compound  symmetry  case  functional  remark  result  lab value
Co6Al5Ga3  Pm  Pm order with 50% unlike pairs  HSE06  -  mean density of states in a window of roughly ±0.4 eV centred on E_F 0.453 states/eV per atom  -
In4B3N2As5  No. 160  -  r2SCAN  -  atomic volume 17.6 Å3/atom  -
TiSe2  P63mc  -1% biaxial strain in the (0001) plane  rev-vdW-DF2  -  atomic volume 21.6 Å3/atom  unstrained TiSe2 (P-3m1): volume 21.60 Å³/atom (diffraction)
RuCo2NiRhAl5  Amm2  -  r2SCAN  doubtful: the cells may be in different spin or electronic states, so their differences needn't come from the stated change  mean density of states in a window of roughly ±0.2 eV centred on E_F 0.294 states/eV per atom  -
carbon dioxide (CO2)  No. 136  -  HSE06+D3(BJ)  -  formation enthalpy -1.31 eV per atom  -
ZrTaSi  No. 139  -  r2SCAN  -  cell parameter a 3.847 angstrom; c 14.73 angstrom; density 9.147 g/cc; average nearest-neighbor distance 2.753 angstrom  -
Pt2Co4Pd  No. 160  -  PBEsol  -  total magnetic moment per atom 1.15 μB per atom  -
K2TeF2Cl4  No. 139  -  DD-RSH-CAM  -  calculated E_g (direct) 5.334 eV  -